First-principles data

PbSnSSe (space group R3m) | PBE0@PBE (remark: doubtful: the gap is so narrow that the bands may be crossed or inverted) | computed lowest direct bandgap: 0.060 eV
LiPd2Sn (space group Fm-3m), (110) surface, 8.9 Å film | r2SCAN+rVV10 (remark: doubtful: it includes the strain energy of another functional's geometry) | specific surface energy: 1.18 J/m^2
W2S3Se (space group P3m1, no. 156), Bi substituting for W (next to 6 S), 1 out of 8 | PBE+D3(BJ) | unit-cell parameter a: 3.293 Å | cell parameter along the c axis: 12.10 Å | ⟨d⟩ from the doped site to its 6 NNs: 2.633 Å | relative change in volume per atom: 5.290 %
Co2B (space group I4/mcm, no. 140), C substituting for B, 25% C substitution | PBEsol | electronic DOS in a window of about ±0.4 eV centered on the Fermi energy: 1.040 states/eV per atom | spin polarization around the Fermi energy: -50.23 % | total spin magnetic moment of the cell: 7.847 Bohr magnetons | largest local spin magnetic moment μ_spin: 1.024 Bohr magnetons
HfTi3O8 (space group P-4m2) | PBE | average electronic part of the relative permittivity: 7.305
Heusler SnFe2Ti (space group Fm-3m, no. 225) | PBE | mean atomic volume: 14.0 Å^3/atom; vs experimental value: volume = 14.01 Å³/atom (diffraction)
Th2CoN3 (space group Immm), (100) surface, 3.5 Å film | PBEsol (remark: doubtful) | magnetization M: 0.13 Bohr magnetons per atom
ZrTaNb2N4 (space group P3m1), (11-20) surface, 7.5 Å film | PBEsol | electronic DOS in a window of about ±0.2 eV centered on the Fermi energy: 0.628 states/eV per atom